First-principles data

Task: estimate the rVV10 result for NbMo2Te6 [C2/m].
Answer: average volume per atom 27 Å³/atom

Experiment gives unstrained Al (Fm-3m) a volume of 16.41 Å³/atom (diffraction).
Q: What does PBEsol give for hcp Al (under uniaxial strain of -1.6% in the [0001] direction) (remark: doubtful: the k-mesh, or the interpolation on it, may be too coarse)?
A: The average volume per atom is 16 Å³/atom.

Q: What does SevenNet-l3i5+D3(BJ) (machine-learned potential) give for Ca<sub>3</sub>GeO<sub>5</sub> [P-43m, cubic] (-0.5% (001) biaxial strain)?
A: The average volume per atom is 14 Å³/atom.

Q: What does MACE-MPA-0 (machine-learned potential) give for Fe<sub>6</sub>SiN<sub>2</sub> [P-31m, trigonal] (under 15 GPa)?
A: The average volume per atom is 10 Å³/atom.